SnGeTe<sub>2</sub> [R3m, #160]
functional: r2SCAN meta-GGA
density: 5.66 g/cm³
energy above competing phases: 9 meV/atom
cohesive energy: 3.08 eV/atom

CuSeF(012) surface [P-1, #2]
functional: r2SCAN meta-GGA
work function: 5.40 eV

Tl2AgAuGe2Te6 [C2/c]
functional: r2SCAN meta-GGA
density: 6.70 g/cm³
energy above competing phases: 5 meV/atom
cohesive energy: 2.83 eV/atom

ZrSn<sub>2</sub>O<sub>6</sub> [Cmmm, #65]
functional: DFT (PBEsol)
bulk modulus: 197 GPa

α-GaGeTe, carriers: both
functional: HSE06 hybrid DFT
electron mass in HSE06, in the lightest direction: 0.21 mₑ
electron mass in HSE06, in the heaviest direction: 0.24 mₑ
assured density-of-states mass of the electrons in HSE06: 0.13 mₑ
complexity factor of the electrons in HSE06: 6.6
assured complexity factor of the electrons in HSE06: 1.2
least vertical distance from the electrons' band to the next, near its edge, in HSE06: 0.56 eV

Ca<sub>2</sub>BN<sub>2</sub>Cl [R-3m, #166]
functional: r2SCAN meta-GGA
volume: 17.6 Å³ per atom
expt.: Ca2BN2Cl (Pnma): volume = 16.94 Å³/atom (diffraction)

Li<sub>4</sub>RhH<sub>4</sub> [I4/m, #87]
functional: r2SCAN meta-GGA
bulk modulus: 42 GPa

Sc<sub>3</sub>HfTe<sub>4</sub>(10-11) surface [P-3m1, #164]
functional: r2SCAN meta-GGA
surface energy: 0.47 J/m²

PbGeO<sub>4</sub> [I4<sub>1</sub>/a, #88]
functional: r2SCAN meta-GGA
bulk modulus: 155 GPa

MgZn<sub>2</sub>O<sub>3</sub> [P3m1, #156], temperature: 300
functional: Boltzmann equation in PET-MAD, on a structure that the potential relaxed and DFT didn't
mean lattice thermal conductivity at 300 K by the Boltzmann equation in a learned potential: 39.80 W/(m K)
lattice thermal conductivity in its best direction at 300 K by the Boltzmann equation in a learned potential: 44.18 W/(m K)
lattice thermal conductivity in its worst direction at 300 K by the Boltzmann equation in a learned potential: 31.02 W/(m K)
ratio of the best direction's lattice thermal conductivity to the worst's at 300 K by the Boltzmann equation in a learned potential: 1.42
mean lattice thermal conductivity with one isotope of each element at 300 K by the Boltzmann equation in a learned potential: 43.39 W/(m K)
mean width of the phonons, as a share of their frequency, at 300 K by the Boltzmann equation in a learned potential: 0.77 %

TlAgBi<sub>2</sub>SnSe<sub>3</sub>S<sub>2</sub> [R3m, #160]
functional: r²SCAN+rVV10
net moment: 0.00 μB per atom

MoO<sub>3</sub> [R-3c, #167]
functional: r2SCAN meta-GGA
bulk modulus: 54 GPa

Li10Au3Zn4GaAl2As10 [C2], (13-1) surface
functional: r2SCAN meta-GGA
surface energy: 0.54 J/m²

tetrataenite (FeNi)
functional: r2SCAN meta-GGA
energy of formation: -0.10 eV per atom

rhombohedral KNbO3 [R3m]
functional: r2SCAN meta-GGA
shear modulus: 44 GPa
Young's modulus: 118 GPa

Al<sub>2</sub>Si<sub>2</sub>O<sub>7</sub> [C2/c, #15], temperature: 300
functional: Boltzmann equation in the hybrid HSE06
mean lattice thermal conductivity at 300 K by the Boltzmann equation in HSE06: 22.00 W/(m K)
lattice thermal conductivity in its worst direction at 300 K by the Boltzmann equation in HSE06: 20.29 W/(m K)
ratio of the best direction's lattice thermal conductivity to the worst's at 300 K by the Boltzmann equation in HSE06: 1.19
mean width of the phonons, as a share of their frequency, at 300 K by the Boltzmann equation in HSE06: 0.75 %
share of the lattice thermal conductivity that is tunnelling between modes at 300 K by the Boltzmann equation in HSE06: 2.52 %

Ta2O3(SeO3)2 [C2/m]
functional: r²SCAN+D4
net moment: 0.00 μB per atom

LiCaZn<sub>3</sub>Al<sub>4</sub>(112) surface [P4/mmm, #123]
functional: DFT (PBEsol)
surface energy: 0.88 J/m²

CdBrCl(01-18) surface [R3m, #160]
functional: r²SCAN+rVV10
surface energy: 0.25 J/m²

Cd<sub>2</sub>In<sub>6</sub>Sn<sub>2</sub>AsP<sub>9</sub> [C2, #5]
functional: r²SCAN+rVV10
energy of formation: -0.27 eV per atom

Cd3Te2S [Cc], (010) surface
functional: r2SCAN meta-GGA
surface energy: 0.31 J/m²

ReTeSe [F-43m]
functional: r²SCAN+rVV10
density: 9.74 g/cm³
energy above competing phases: 14 meV/atom
cohesive energy: 4.71 eV/atom

W<sub>2</sub>OsN(0001) surface [P-6m2, #187]
functional: r2SCAN meta-GGA
surface energy: 2.66 J/m²

FeNiPtCu [Pmmm]
functional: phonons alone in PBEsol, with the spins held in order, at 300 K
phonon-limited resistivity at 300 K: 3.82 μΩ cm
phonon-limited mean free path of electrons at 300 K: 44.0 nm

NaMgBi [Pbca], (010) surface
functional: r2SCAN meta-GGA
surface energy: 0.42 J/m²

Cs<sub>4</sub>VSe<sub>4</sub>(101) surface [P-42<sub>1</sub>c, #114]
functional: r2SCAN meta-GGA
ionization potential: 2.08 eV

Ba<sub>4</sub>ZnGaN<sub>4</sub> [I4<sub>1</sub>/amd, #141]
functional: r²SCAN+rVV10
volume: 22.1 Å³ per atom

WMo<sub>3</sub>O<sub>6</sub> [R3, #146]
functional: r²SCAN+U
density: 7.84 g/cm³
energy above competing phases: 84 meV/atom

full-Heusler Fe<sub>2</sub>TiGe [Fm-3m, #225], temperature: 300
functional: HSE06 hybrid DFT
lattice thermal conductivity along c at 300 K by the Boltzmann equation in HSE06: 49.31 W/(m K)

AgAuIn<sub>2</sub>S<sub>4</sub>(102) surface [I-42m, #121]
functional: r²SCAN+rVV10
surface energy: 0.42 J/m²

Na<sub>2</sub>SO<sub>3</sub> [P-3, #147]
functional: r²SCAN+rVV10
net moment: 0.00 μB per atom

wurtzite CuCl [P6<sub>3</sub>mc, #186]
functional: r2SCAN meta-GGA
electronic permittivity: 4.46
lowest optical vibration at Γ: 33 cm⁻¹
highest vibration at Γ, with the longitudinal shift: 265 cm⁻¹
mean frequency of the polar vibrations: 158 cm⁻¹
expt.: CuCl (F-43m): electronic permittivity = 3.57 (square of refractive index)